Calculated properties

SevenNet-l3i5 (machine-learned potential) run on rhombohedral InGa2SbN4 [R3m, #160] (remark: without LO-TO splitting) finished: highest phonon wavenumber at q = 0 (without LO–TO splitting) = 627 cm⁻¹
PET-OMat-S (machine-learned potential) run on AgGa2Ge [P4/mmm] (remark: doubtful: it relaxed to a cell whose proportions differ from the given one's by over 8%; without LO-TO splitting) finished: highest phonon wavenumber at q = 0 (without LO–TO splitting) = 127 cm⁻¹
GGA-PBEsol run on orthorhombic Mg2Co3In [Cmmm, #65] (remark: without LO-TO splitting) finished: highest phonon wavenumber at q = 0 (without LO–TO splitting) = 334 cm⁻¹
Tersoff (force field) run on orthorhombic Si7C [Amm2, #38], +2.25% shear strain between [100] and [001] (remark: without LO-TO splitting) finished: highest phonon wavenumber at q = 0 (without LO–TO splitting) = 791 cm⁻¹
GGA-PBEsol run on tetragonal Mg4LaSi3 [P4/mmm, #123] (remark: without LO-TO splitting) finished: highest phonon wavenumber at q = 0 (without LO–TO splitting) = 452 cm⁻¹
LDA run on rhombohedral graphite (C) [R-3m], +2% uniaxial strain along [11-20], other dimensions held (remark: without LO-TO splitting) finished: highest phonon wavenumber at q = 0 (without LO–TO splitting) = 1547 cm⁻¹; vs experimental value: unstrained C (diamond, Fd-3m): highest zone-centre phonon = 1332 cm⁻¹ (single crystal, Raman)
HSE run on orthorhombic ordered Zn0.5Hg0.5S [Pmn2_1, #31], -1.5% biaxial strain in the (001) plane (remark: without LO-TO splitting) finished: highest phonon wavenumber at q = 0 (without LO–TO splitting) = 334 cm⁻¹
optB88-vdW run on TaSe2 [R-3m], +2% biaxial strain in the (0001) plane (remark: without LO-TO splitting) finished: highest phonon wavenumber at q = 0 (without LO–TO splitting) = 247 cm⁻¹
r²SCAN run on Ga3P2Sb [I-4m2], at 6 GPa (remark: without LO-TO splitting) finished: highest phonon wavenumber at q = 0 (without LO–TO splitting) = 379 cm⁻¹; vs experimental value: Ga3P2Sb (alloy, F-43m): highest zone-centre phonon = 335 cm⁻¹ (film, Raman scattering)
rVV10 run on SnPtMo2S8 [P-6m2] (remark: without LO-TO splitting) finished: highest phonon wavenumber at q = 0 (without LO–TO splitting) = 409 cm⁻¹
GGA-PBEsol run on Hf2AlC MAX phase [P63/mmc] (remark: without LO-TO splitting) finished: highest phonon wavenumber at q = 0 (without LO–TO splitting) = 613 cm⁻¹
PET-OMAD-S (machine-learned potential) run on tetragonal MgAg2Cu [I4/mmm, #139] (remark: without LO-TO splitting) finished: highest phonon wavenumber at q = 0 (without LO–TO splitting) = 272 cm⁻¹
r²SCAN run on InGa4N5 [I-4] (remark: without LO-TO splitting) finished: highest phonon wavenumber at q = 0 (without LO–TO splitting) = 664 cm⁻¹
HSE run on monoclinic RaS2 [C2/c, #15], -1.6% biaxial strain in the (001) plane (remark: without LO-TO splitting) finished: highest phonon wavenumber at q = 0 (without LO–TO splitting) = 493 cm⁻¹
r²SCAN run on rhombohedral K2PbSe2O8 [R-3m, #166], -1.6% biaxial strain in the (11-20) plane (remark: without LO-TO splitting) finished: highest phonon wavenumber at q = 0 (without LO–TO splitting) = 904 cm⁻¹
MACE-MPA-0 (machine-learned potential) run on Ca4Nb2Se9 [P63/m] (remark: without LO-TO splitting) finished: highest phonon wavenumber at q = 0 (without LO–TO splitting) = 251 cm⁻¹
HISS run on orthorhombic TiNi [Pmma, #51], on the lattice of TiPd (remark: without LO-TO splitting) finished: highest phonon wavenumber at q = 0 (without LO–TO splitting) = 184 cm⁻¹
GGA-PBEsol run on Cd2ZnTe3 [P3m1], +1% biaxial strain in the (0001) plane (remark: without LO-TO splitting) finished: highest phonon wavenumber at q = 0 (without LO–TO splitting) = 179 cm⁻¹
GGA-PBEsol run on cubic Au6MgAl [Fm-3m, #225] (remark: without LO-TO splitting) finished: highest phonon wavenumber at q = 0 (without LO–TO splitting) = 230 cm⁻¹
rVV10 run on 2H-TaS2 (remark: without LO-TO splitting) finished: highest phonon wavenumber at q = 0 (without LO–TO splitting) = 384 cm⁻¹; vs experimental value: highest zone-centre phonon = 404 cm⁻¹ (2H, single crystal, 300 K, Raman spectroscopy)
GGA-PBEsol run on Pb3SnSe3Te [R3m] (remark: without LO-TO splitting) finished: highest phonon wavenumber at q = 0 (without LO–TO splitting) = 149 cm⁻¹
HSE run on orthorhombic TiIrAl4 [Cmmm, #65] (remark: without LO-TO splitting) finished: highest phonon wavenumber at q = 0 (without LO–TO splitting) = 419 cm⁻¹
HISS+SOC run on trigonal LaCu2InO4 [P-3m1, #164], +1.5% biaxial strain in the (0001) plane (remark: without LO-TO splitting) finished: highest phonon wavenumber at q = 0 (without LO–TO splitting) = 731 cm⁻¹
GGA-PBEsol run on trigonal ZnO [P3m1, #156], +2.4% biaxial strain in the (0001) plane (remark: without LO-TO splitting) finished: highest phonon wavenumber at q = 0 (without LO–TO splitting) = 520 cm⁻¹; vs experimental value: unstrained ZnO (P63mc): highest zone-centre phonon = 551.7 cm⁻¹ (single crystal, 10 K, inelastic neutron scattering)
GGA-PBEsol run on zincblende CdTe, +3% uniaxial strain along [001] (remark: without LO-TO splitting) finished: highest phonon wavenumber at q = 0 (without LO–TO splitting) = 142 cm⁻¹; vs experimental value: unstrained CdTe (F-43m): highest zone-centre phonon = 141 cm⁻¹ (Raman scattering)
GFN1-xTB (tight binding) run on rhombohedral ordered Ga0.75Al0.25N [R3m, #160], +1.6% uniaxial strain along [11-20] (remark: without LO-TO splitting) finished: highest phonon wavenumber at q = 0 (without LO–TO splitting) = 525 cm⁻¹
HSE run on tetragonal FrPb2F5 [I4/mmm, #139] (remark: without LO-TO splitting) finished: highest phonon wavenumber at q = 0 (without LO–TO splitting) = 284 cm⁻¹
GGA-PBEsol run on SiGeO4 [I-4m2] (remark: without LO-TO splitting) finished: highest phonon wavenumber at q = 0 (without LO–TO splitting) = 863 cm⁻¹
Stillinger-Weber (force field) run on Cd2STe [Pmn21], at 2 GPa (remark: without LO-TO splitting) finished: highest phonon wavenumber at q = 0 (without LO–TO splitting) = 370 cm⁻¹
GGA-PBEsol run on tetragonal Ca4PbTe5 [I4/mmm, #139], +3.6% shear strain between [100] and [001] (remark: without LO-TO splitting) finished: highest phonon wavenumber at q = 0 (without LO–TO splitting) = 185 cm⁻¹
HSE run on full-Heusler MnCo2Ge, -1.5% biaxial strain in the (001) plane (remark: without LO-TO splitting) finished: highest phonon wavenumber at q = 0 (without LO–TO splitting) = 286 cm⁻¹
r²SCAN run on orthorhombic ordered Cd0.25Hg0.25Zn0.5S [Amm2, #38] (remark: without LO-TO splitting) finished: highest phonon wavenumber at q = 0 (without LO–TO splitting) = 315 cm⁻¹